DFT results

Within DFT-HSE06, the (11-20) surface of CdAlSbSe (R3m) (6.5 Å film) is found to have a theoretical minimum direct band gap of 1.627 eV. the trigonal InAlBP₃(112̄0) surface (P3m1, no. 156) (d_slab = 5.6 Å) was studied in DFT-HSE06, where its ⟨d_NN⟩ equals 2.168 Å, its slab thickness between the outermost nuclei equals 4.722 Å and its separation of the closest pair of atoms equals 1.840 Å. Within DFT (LDA), a neutral antimony antisite on the indium site in a sheet of InSbSe₃ (35-atom simulation cell) (remark: doubtful) is found to have an EA of 4.68 eV. Within SCAN+rVV10, a rhenium atom occupying a germanium lattice site (site 2 of 3) in trigonal IrGe₄ (P3₁21, no. 152) (substitution level 1/24) (remark: doubtful: it includes the strain energy of another functional's geometry) is found to have a ΔE_sub of 2.46 eV. the tetragonal In₄AlP₄Sb(100) surface (I4̄m2, no. 119) (d_slab = 4.2 Å) was studied in HSEsol+SOC, where its theoretical minimum direct band gap equals 1.525 eV. orthorhombic Sc₂Co₄MgZn (Amm2, no. 38) was studied in BEEF-vdW, where its density of states within about 0.4 eV of the Fermi energy equals 1.001 states/eV per atom. A (100) surface slab of Zr₂Nb (t ≈ 8 Å, outermost Nb atoms replaced with Mo) was studied in DFT-r2SCAN, where its workfunction equals 3.37 eV. Within DFT-HSE06, a neutral lanthanum antisite on the strontium site in rhombohedral SrLaPSe (R3m, no. 160) (28-atom supercell, elemental reference states) (remark: doubtful: it includes the strain energy of another functional's geometry) is found to have a formation enthalpy of -0.38 eV. Within HISS, the (100) surface of InCrO3 (Pnma) (5.4 Å film) (remark: not the ground state) is found to have an EA of 4.25 eV. A silicon atom occupying a gallium lattice site in orthorhombic GaAl₂B₂N₅ (Imm2, no. 44) (substitution level 1/5) was studied in DFT (LDA), where its theoretical occupied-unoccupied gap equals 0.000 eV. Within MACE-MPA-0 (machine-learned potential), tetragonal VCr₈ (I4/mmm, no. 139) is found to have a bulk modulus B of 228 GPa. Within DFT-HSE06, the tetragonal TiNiAl₂(110) surface (P4/mmm, no. 123) (d_slab = 8.0 Å) (remark: doubtful: it includes the strain energy of another functional's geometry) is found to have an E_surf of 1.90 J/m^2. Within DFT (LDA), monoclinic Ge₃Si₄C₃ (Cm, no. 8) (remark: doubtful: it includes the strain energy of another functional's geometry) is found to have an E_f of 0.26 eV atom⁻¹. Within DFT-r2SCAN, a neutral carbon vacancy defect (next to 6 V) in rhombohedral Ta₃V₂C₅ (R3̄m, no. 166) (40-atom simulation cell) is found to have an avg. 1NN radial relaxation around the defect (+ outward, − inward) of 0.143 Å and a greatest distance moved by any host atom of 0.143 Å. the tetragonal VRh₂Ga(100) surface (I4/mmm, no. 139) (d_slab = 3.9 Å) was studied in HISS (remark: doubtful: it includes the strain energy of another functional's geometry), where its E_surf equals 2.08 J/m^2. Within HSEsol, rhombohedral ZnCN₂ (zinc cyanamide) (R3̄m, no. 166) is found to have a theoretical bandgap energy of 3.36 eV. In experiments on ZnCN2 (I-42d), the band gap is 4.32 eV (indirect gap). the orthorhombic NbFe₄B₂(100) surface (Cmmm, no. 65) (d_slab = 8.4 Å) was studied in MACE-MPA-0 (machine-learned potential), where its E_surf equals 2.53 J/m^2. Within MACE-MPA-0 (machine-learned potential), monoclinic HfTi₃Mo₂C₄N₂ (C2, no. 5) is found to have a θ_D^el of 674.6 K. A neutral As vacancy (site 4 of 4) in RbCdGeAs2 (P-1) (40-atom cell, from the pure elements) was studied in AM05 (remark: doubtful: it includes the strain energy of another functional's geometry), where its formation enthalpy equals 1.54 eV. A (010) surface slab of Fe₂P₂O₇ (ferrous pyrophosphate) (t ≈ 12 Å, outermost Fe atoms replaced with Sn) was studied in DFT-PBEsol, where its maximum local spin moment equals 3.511 μB. Within DFT-PBEsol, a nickel atom occupying a copper lattice site in cubic NbCo₂Cu (Fm3̄m, no. 225) (substitution level 1/8) is found to have a ΔE_sub of 0.03 eV. Within DFT-HSE06, the tetragonal ScCuOS(100) surface (P4/nmm, no. 129) (d_slab = 3.6 Å) is found to have a theoretical bandgap energy of 2.48 eV. Within PET-MAD-S 1.6 (machine-learned potential), Ga substituting for In in CaZnIn (Pnma) (1 in 8) is found to have a ΔE_sub of -0.01 eV. Within vdW-DF2, monoclinic Sc₂Pd₂Pt₂Zn₃ (Cm, no. 8) is found to have a density of states within about 0.4 eV of the Fermi energy of 0.356 states/eV per atom. Within HSE12s, infinite-layer SrCuO₂ (P4/mmm, no. 123) is found to have a density of states within about 0.4 eV of the Fermi energy of 0.142 states/eV per atom. the tetragonal Cd₂Hg₂ZnS₅(100) surface (I4̄m2, no. 119) (d_slab = 6.1 Å) was studied in HSEsol, where its theoretical minimum direct band gap equals 2.175 eV. the tetragonal Cs₂PbF₂Cl₂(100) surface (I4/mmm, no. 139) (d_slab = 4.9 Å) was studied in r2SCAN+SOC (remark: doubtful: it includes the strain energy of another functional's geometry), where its E_surf equals 0.16 J/m^2. Within DFT-r2SCAN, tetragonal Ti₄VPd₃ (P4/mmm, no. 123) is found to have a density of states within about 0.4 eV of the Fermi energy of 1.064 states/eV per atom. A manganese atom occupying a nickel lattice site in cubic V₆IrNi (Pm3̄, no. 200) (substitution level 1/4) was studied in DFT-r2SCAN, where its ΔE_sub equals 0.09 eV. A neutral Ba interstitial in BaSrPd2Ga2 (P-3m1) (24-atom cell, from the pure elements) was studied in DFT-PBEsol, where its formation enthalpy equals 1.99 eV. rhombohedral Sr₂Ca₂La₄In₇Sn (R3̄m, no. 166) (dopants far apart) was studied in optB88-vdW (remark: doubtful: it includes the strain energy of another functional's geometry), where its pair binding energy (negative = bound) equals -0.038 eV. Co substituting for Ge in chalcopyrite CdGeP2 (I-42d) (1 in 8) was studied in DFT-PBEsol, where its ΔE_sub equals 0.92 eV.